First-principles data

RPBE+D3 gives InGaAlP3 (indium gallium aluminum phosphide) [Cm, #8] (at 4 GPa) (remark: doubtful) an effective mass of electrons of 0.36 m0.

DFT-LDA gives Hf2SnSiO8 [I-4m2, #119] (+1.5% biaxial strain in the (001) plane) a computed lowest direct band-gap energy E_dir of 3.387 eV.

DFT (PBEsol) gives a sheet of Re3Se5Te a N(E) within ~0.2 eV of E_F of 0.314 states/eV per atom.

PET-OMat-S (machine-learned potential) predicts that Sc6NiTe2 (scandium nickel telluride) [P-62m, #189] (-0.8% uniaxial strain along [11-20]) has a cell volume per atom of 21.7 Å^3/atom.

RPBE+D3 gives hcp magnesium [P63/mmc, #194] (at 2 GPa) a N(E) within ~0.2 eV of E_F of 0.416 states/eV per atom.

DFT (PBEsol) gives WC-type vanadium carbide (+2% biaxial strain in the (0001) plane) a magnetization M of 0.29 Bohr magnetons per atom.

DFT (PBE) gives a two-dimensional crystal of CuGaBr4 (copper gallium bromide) a mean distance to the closest neighbouring atom of 2.582 angstrom, a height difference Δz between the highest and lowest atoms of 3.045 angstrom, an a-axis lattice constant of 3.809 angstrom, a lattice constant b of 6.623 angstrom and an avg. NN distance at the Cu site (6 neighbors) of 2.682 angstrom.

PBE+U predicts that KNaMnF5 (potassium sodium manganese fluoride) [C2/m, #12] has a cell volume per atom of 15.5 Å^3/atom.

PET-OMat-S (machine-learned potential) gives MnFeNi6 [P4/mmm] (-0.5% biaxial strain in the (001) plane) a cell volume per atom of 11.1 Å^3/atom.

AM05 predicts that hexagonal-diamond germanium (remark: without LO-TO splitting) has a top zone-centre optical mode of 291 cm^-1. Experiment gives Ge (P63/mmc) a highest zone-centre phonon of 299 cm⁻¹ (4-layer polytype, powder, Raman).

PBE0@PBE gives YGaAl4N6 (yttrium gallium aluminum nitride) [Cm, #8] (+0.5% biaxial strain in the (001) plane) a computed lowest direct band-gap energy E_dir of 4.709 eV.

rSCAN predicts that LaTi2TaO8 (lanthanum titanium tantalum oxide) [I-4m2, #119] has an effective mass of electrons of 1.14 m0.